GGA-PBEsol predicts that PPdY (F-43m) (remark: doubtful) has a direction-averaged optical dielectric constant of 16.23 and a directionally averaged long-wavelength refractive index of 4.029. r²SCAN predicts that Ba2BiO5Sb (P21) has a direction-averaged optical dielectric constant of 4.691 and a directionally averaged long-wavelength refractive index of 2.166. r2SCAN+D3(BJ)-ATM predicts that Al3O6Y (R-3) has a direction-averaged optical dielectric constant of 3.236, a directionally averaged long-wavelength refractive index of 1.799 and a signed birefringence (nε − nω) of -0.102. GGA-PBEsol gives Al5P4As (Imm2) (remark: doubtful) a direction-averaged optical dielectric constant of 8.542, a κl,avg (300 K) of 38.19 W/(m K), a lattice thermal conductivity (κxx + κyy + κzz)/3 at room temperature with one isotope per element of 38.19 W/(m K) and a directionally averaged long-wavelength refractive index of 2.923. GGA-PBEsol gives pyrite-type germanium dioxide (remark: doubtful) a direction-averaged optical dielectric constant of 5.713 and a directionally averaged long-wavelength refractive index of 2.390. As measured, GeO2 (P42/mnm) has an electronic permittivity of 4.1 (in the basal plane). As measured, GeO2 (hexagonal, P3121) has a refractive index of 1.71. SG4 gives Ag2F6Sn (P-31m) (remark: doubtful) a direction-averaged optical dielectric constant of 2.968 and a directionally averaged long-wavelength refractive index of 1.723. GGA-PBEsol gives LiYPdSn (F-43m) (remark: doubtful) a direction-averaged optical dielectric constant of 21.00 and a directionally averaged long-wavelength refractive index of 4.583. DFT-LDA predicts that CdMg3S4 (P-43m) has a direction-averaged optical dielectric constant of 4.613, a directionally averaged long-wavelength refractive index of 2.148 and a signed birefringence (nε − nω) of 0.000.